TiMo3 intermetallic (P2/m, No. 10) by GGA-PBEsol -> bulk modulus 235 GPa
Li2AlZn (F-43m), 1 + 1 superlattice by GGA-PBE -> bulk modulus 48 GPa
cubic zirconium carbide, at p = 1.5 GPa by GGA-PBEsol -> bulk modulus 243 GPa; vs observed: ZrC (cubic, Fm-3m) at ambient pressure: bulk modulus 223 GPa (293 K, polycrystal average from single-crystal data)
NaCl-type scandium phosphide by GGA-PBEsol -> bulk modulus 105 GPa
HfZrCAs (P3m1) by GGA-PBEsol -> bulk modulus 168 GPa
platinum (Fm-3m, No. 225) by GGA-PBEsol -> bulk modulus 290 GPa; vs observed: bulk modulus 275.3 GPa
TiTaCN (P4/mmm, No. 123) by MACE-MPA-0 (machine-learned potential) -> bulk modulus 309 GPa
BaBi3 intermetallic (Pm-3m, No. 221) by DFT-LDA -> bulk modulus 50 GPa
ordered Sn0.375Si0.625 (P-43m, No. 215) by GGA-PBEsol -> bulk modulus 68 GPa
B1 potassium bromide by GGA-PBEsol -> bulk modulus 16 GPa; vs observed: bulk modulus 15 GPa
zinc-blende gallium arsenide (F-43m, No. 216), at p = 6 GPa by GGA-PBEsol -> bulk modulus 97 GPa; vs observed: GaAs (zincblende, F-43m) at ambient pressure: bulk modulus 75.5 GPa (300 K)
NaCl-type strontium telluride by GGA-PBEsol -> bulk modulus 36 GPa; vs observed: bulk modulus 40 GPa (powder, high-pressure X-ray diffraction)
zinc-blende boron phosphide (F-43m, No. 216), at p = 20 GPa by GGA-PBEsol -> bulk modulus 240 GPa; vs observed: BP (zinc blende, F-43m) at ambient pressure: bulk modulus 173 GPa (elastic measurements)
molybdenum zirconium nitride MoZr3N4 (P-6m2, No. 187) by GGA-PBEsol -> bulk modulus 282 GPa
ordered Mg0.5Zn0.5Te (P3m1, No. 156) by PET-OMAD-S (machine-learned potential) -> bulk modulus 41 GPa
CaCN2 (R-3m) by DFT-LDA -> bulk modulus 83 GPa
Heusler LuNi2Sn (Fm-3m) by PET-OMAD-S (machine-learned potential) -> bulk modulus 126 GPa
thallium copper selenide TlCu2Se2 (I4/mmm, No. 139) by GGA-PBEsol -> bulk modulus 46 GPa
cubic boron arsenide, +4.5% [111] uniaxial strain by GGA-PBEsol -> bulk modulus 119 GPa; vs observed: unstrained BAs (zinc blende, F-43m): bulk modulus 148 GPa
Be2C (Fm-3m), -0.8% uniaxial strain along [111] by GGA-PBEsol -> bulk modulus 212 GPa
silicon carbide (P3m1, No. 156) by GGA-PBEsol -> bulk modulus 206 GPa; vs observed: SiC (phase not stated): bulk modulus 224 GPa
PbTiO3 (P4mm) by GGA-PBEsol -> bulk modulus 85 GPa; vs observed: bulk modulus 88 GPa (tetragonal perovskite, single crystal, Brillouin light scattering)
ZrTiN2 (R-3m) by PET-OMAD-S (machine-learned potential) -> bulk modulus 242 GPa
vacancy-ordered double perovskite cesium hexachlorostannate by GGA-PBEsol -> bulk modulus 11 GPa
ordered Mg0.5Cd0.5Se (P3m1, No. 156) by PET-OMAD-S (machine-learned potential) -> bulk modulus 47 GPa
hcp Ag (P63/mmc) by GGA-PBEsol -> bulk modulus 119 GPa; vs observed: Ag (Fm-3m): bulk modulus 100.7 GPa (298 K, isothermal)
TiHfCN (P4/mmm, No. 123) by r²SCAN -> bulk modulus 269 GPa
Li4H3Cl (Pm-3m, No. 221) by GGA-PBE -> bulk modulus 33 GPa
NaHg2 intermetallic (P6/mmm, No. 191) by GGA-PBEsol -> bulk modulus 33 GPa
WC-type tantalum nitride by PET-OMAD-S (machine-learned potential) -> bulk modulus 315 GPa; vs observed: bulk modulus 369 GPa (powder, synchrotron XRD in a diamond anvil cell to 41 GPa)
La2PTe (P4/mmm) by GGA-PBEsol -> bulk modulus 71 GPa
B2 ZrRu (Pm-3m) by GGA-PBEsol -> bulk modulus 199 GPa